Computed values

Crystal; Space group; Method; Remark; Result; measured
KSi2P3; #15; r2SCAN meta-GGA; -; "d_NN(Si–P) 2.23 Å; d_NN(K–P) 3.29 Å"; -
Na3SbTe3; #198; r2SCAN + spin-orbit coupling; -; "valence-band spin splitting Δ_v 36 meV; energy separation of the spin-split conduction bands 9 meV"; -
Na2HgPdF8; P2/m; r2SCAN meta-GGA; -; "number of 5d electrons per mercury atom in filled states 9.8; VBM-referenced center of mass of the occupied Hg 5d partial DOS -4.23 eV; number of 4d electrons per palladium atom in filled states 7.5; VBM-referenced center of mass of the occupied Pd 4d partial DOS -3.67 eV; number of 2p electrons per fluorine atom in filled states 5.6; VBM-referenced center of mass of the occupied F 2p partial DOS -2.79 eV"; -
RbGaTe2; I4/mcm; r2SCAN+rVV10; -; "VBM-referenced center of mass of the occupied Te 5s partial DOS -10.27 eV; number of 5p electrons per tellurium atom in filled states 4.6; VBM-referenced center of mass of the occupied Te 5p partial DOS -1.61 eV"; -
C18H20Ag2N4O6S2; #2; r2SCAN+rVV10 shifted to the HSE06 gap; -; "principal refractive index at 589 nm (28° from b) 1.63; refractive index at 589 nm for light polarized at 45° to a 1.89; refractive index (589 nm, 44° from c) 1.92"; -
Tl3BiSc2Te6; #12; r2SCAN+rVV10; -; "mean Bader basin volume V_Bader of Tl 31.5 Å3; mean Bader basin volume V_Bader of Bi 26.0 Å3; mean Bader basin volume V_Bader of Sc 12.2 Å3; mean Bader basin volume V_Bader of Te 40.7 Å3"; -
Y3Rh4Ge4; #71; r2SCAN meta-GGA; metallic, and in good metals electrons carry most of the heat; "B/G 2.19; longitudinal sound velocity v_L 5.30 km/s; speed of sound (transverse waves) 2.82 km/s; average elastic wave velocity v_m 3.15 km/s; θ_D 359 K; theoretical minimum κ_L 0.89 W m-1 K-1"; -
Ge5Te6; #12; r2SCAN+rVV10; -; "modulus of rigidity (G) 18.3 GPa; Young modulus 48.1 GPa; negative ratio of transverse to axial strain 0.32; ρ_calc 6.34 g/cm³; bulk modulus −V(∂P/∂V) 43.1 GPa; universal anisotropy 0.41"; -
Zr3Ni2IrZn3; P-62m; r2SCAN meta-GGA; -; "modulus of rigidity (G) 51.0 GPa; Young modulus 137 GPa; negative ratio of transverse to axial strain 0.35; ρ_calc 9.05 g/cm³; bulk modulus −V(∂P/∂V) 146 GPa; universal anisotropy 0.73"; -
MgInAlS4; Imma; r2SCAN meta-GGA; -; "hole eff. mass (c direction) 0.73 m0; m_h* along a 0.88 m0; m_h* (∥ b) 1.7 m0"; -
NpH2Cl8; C2/m; HSE06 hybrid DFT; -; computed energy gap 2.36 eV; -
Sr4FeOsO8; Cmmm; r2SCAN+U shifted to the HSE06 gap; -; "long-wavelength index of refraction 2.14; high-frequency dielectric constant ε_∞ 4.59; refractive index at a wavelength of 589 nm 2.28; zero-frequency electronic birefringence Δn(0) 0.091; Δn at 589 nm 0.204; photon energy hν at the 1 per micron onset of direct absorption 2.73 eV"; -
Cr3Ga; #223; r2SCAN meta-GGA; -; "Cr-3d N(E_F) per eV per Cr atom 0.38; Ga-4s N(E_F) per eV per Ga atom 0.038; Ga-4p N(E_F) per eV per Ga atom 0.27"; -
CoScCl6; C2; r2SCAN+U+rVV10 shifted to the HSE06 gap; -; "index of refraction at 589 nm for light polarized perpendicular to the ab-plane 2.03; index of refraction for a-polarized light (589 nm) 2.12; refractive index n_b at 589 nm 2.12"; -
Sc2Al3; #43; r2SCAN meta-GGA; -; "principal EFG component V_zz at the Sc site -0.65 ×10²¹ V/m²; Sc-site field-gradient asymmetry parameter 0.57; magnitude of the Sc quadrupole coupling constant 3.46 MHz; highest ν_NQR(Sc) 0.716 MHz"; -
MnTa3S8; #186; r2SCAN meta-GGA; -; magnetic moment 0.37 μB/atom; -
Pt5InGa; #123; r2SCAN meta-GGA; -; "mean Bader basin volume V_Bader of Pt 18.4 Å3; mean Bader basin volume V_Bader of In 12.7 Å3; mean Bader basin volume V_Bader of Ga 10.0 Å3"; -
PuMgBe2H8; P-3; r2SCAN meta-GGA; -; "ρλ along the worst axis 817 ×10⁻¹⁶ Ω m²; current spin polarisation P 100 %"; -
NaGe3AsP2; #26; r2SCAN meta-GGA; -; energy separation between the two highest valence bands 0.00 eV; -
ScAu; #11; r2SCAN meta-GGA; -; mean atomic volume 19.9 Å^3/atom; ScAu (Pm-3m): volume 19.14 Å³/atom (diffraction)
RuPt7; #225; r2SCAN meta-GGA; -; "real dielectric function ε_1(633 nm) -27; imaginary part of the dielectric function at 633 nm 25"; -
YbP5O14; #15; r2SCAN shifted to the HSE06 gap; -; "photon energy hν at the 1 per micron onset of direct absorption 5.09 eV; computed absorption onset relative to the band gap 0.08 eV; photon energy hν at the 10 per micron onset of direct absorption 11.49 eV; 589 nm absorption coefficient due to k-conserving transitions 0.00 per μm; limiting efficiency of a 0.5-micrometre-thick solar cell based on the direct absorption spectrum 0.0 %"; -
Cs3PdF5; #127; r2SCAN meta-GGA; -; "d_NN(Pd–F) 1.97 Å; d_NN(Cs–F) 2.90 Å"; -
MgAgGa2; #123; r2SCAN meta-GGA; -; computed energy gap 0.00 eV; -